Computed values

DFT (LDA) predicts that rhombohedral BaPb₃ [R-3m] (-1% uniaxial strain along [0001]) has an avg. transverse strain ε_T of 0.283 %.

vdW-DF predicts that La3TiAl2O9 [P4/mmm] has a DOS within ~0.4 eV of E_F of 0.209 states/eV per atom and a spin polarization near E_F of 34.97 %.

Measurements on Se (P21/c) at ambient pressure find a volume of 28.47 Å³/atom (173 K, diffraction). DFT-PBEsol gives monoclinic Se [C2/m] (at 4.5 GPa) an atomic volume of 21 A^3/atom.

PBE+D3(BJ) gives trigonal W₄Se₇Te [P3m1] (+3% biaxial strain in the (0001) plane, other dimensions held) an electron effective mass of 0.46 mₑ.

SevenNet-0 (machine-learned potential) predicts that monoclinic CeSnO₄ [C2/c] has an atomic volume of 13 A^3/atom.

As measured, MnBr2 (trigonal, P-3m1) at ambient pressure has an ordered moment of 5 μB (for Mn, 1.35 K). WC gives MnBr2 [C2/m] (at 1.5 GPa) a maximum local spin moment of 4.261 Bohr magnetons.

vdW-DF-cx predicts that orthorhombic CuAuBrI [Pmm2] (on the lattice of CuAuClI) has a computed E_g of 0.3 eV.

r²SCAN+rVV10 predicts that monoclinic In₂Sb₂Se₃Te₃ [Cm] (remark: doubtful) has an electron effective mass of 0.19 mₑ.

DFT-PBEsol predicts that GeSi5 [P3m1] has an elastic stiffness c33 of 186.7 GPa, an elastic stiffness c44 of 54.58 GPa, a Poisson's ratio (Voigt–Reuss–Hill average) of 0.225, a H_V (empirical estimate) of 9.122 GPa, a speed of sound (longitudinal, polycrystalline) of 7.685 km/s and an aggregate shear-wave velocity V_S of 4.578 km/s.

In experiments on Ru2Hg2O7 (Fd-3m), the volume is 12.06 Å³/atom (293 K, diffraction). MACE-MPA-0 (machine-learned potential) predicts that Ru2Hg2O7 [Fd-3m] has an atomic volume of 13 A^3/atom.

DFT-r2SCAN gives tetragonal SrRuO₃ [I4/mcm] (+0.5% biaxial strain in the (110) plane) an out-of-plane strain normal to (110) of -0.305 %.

DFT (LDA) gives cubic InF₃ [Pm-3m] (-3% biaxial strain in the (110) plane, other dimensions held) (remark: doubtful; without LO-TO splitting) a maximum zone-center phonon frequency (no LO-TO splitting) of 700 cm-1.

Measurements on SnO2 (P42/mnm) find a static permittivity of 12.5. PBE+D3(BJ) predicts that SnO2 [P-3m1] has a total (electronic + ionic) dielectric constant of 9.

DFT-PBE predicts that monoclinic InAl₃PAs₃ [Cm] has a computed minimum direct band gap of 1.522 eV.

Measurements on InTe (I4/mcm) find a formation enthalpy of -17.2 kcal/mol, or -0.373 eV/atom (298 K). PET-OMat-S (machine-learned potential) predicts that tetragonal InTe [I4/mcm] has a formation energy per atom of -0.3 eV per atom.

In the lab, MgSO4 (Cmcm) shows a = 5.169, b = 7.868, c = 6.467 Å (4 K, diffraction, on the paper's own axes) and a density of 2.93 g/cm³. DFT-PBEsol gives MgSO4 [Cmcm] a lattice parameter a of 5.172 angstrom, a cell length b of 7.910 angstrom, a c of 6.480 angstrom, a density ρ of 3.016 g/cc, an avg. NN distance r_NN of 1.567 angstrom and a shortest O–neighbor distance in the first coordination shell of 1.460 angstrom.

HSEsol predicts that trigonal TaVSn₂S₆TeSe [P3m1] has a net magnetization of 0.1 Bohr magnetons per atom.

DFT (LDA) predicts that Sn5ZnO6 [Pm] (remark: doubtful: it includes the strain energy of another functional's geometry) has a formation energy per atom of -1.5 eV per atom.

When Ba2BiTaO6 (R-3) is measured, the band gap is 3.2 eV (film, 40 nm, optical absorption). DFT-PBEsol predicts that Ba2BiTaO6 [Pmm2] has a computed E_g of 1.8 eV.

DFT (LDA) predicts that monoclinic LaTaO₄ (remark: doubtful) has an electron effective mass of 0.95 mₑ.

SevenNet-0+D3(BJ) (machine-learned potential) gives orthorhombic CaCO₃ [Pnma] (+1.6% biaxial strain in the (001) plane) a strain energy E_s of 1.482 meV per atom and a mean in-plane stress σ_∥ (positive = tensile) of 1.187 GPa.

HSE06@PBE gives CaCdAsBr [Pmm2] (at 1 GPa) a computed E_g of 1.8 eV.

DFT-PBEsol gives Mg5CdO6 [Cm] (remark: doubtful) a m_h* (harmonic average over directions) of 2.702 mₑ.

DFT-PBE gives monoclinic Y₂AlBN₄ [Cm] (at 2.5 GPa) a m_h* (harmonic average over directions) of 1.858 mₑ.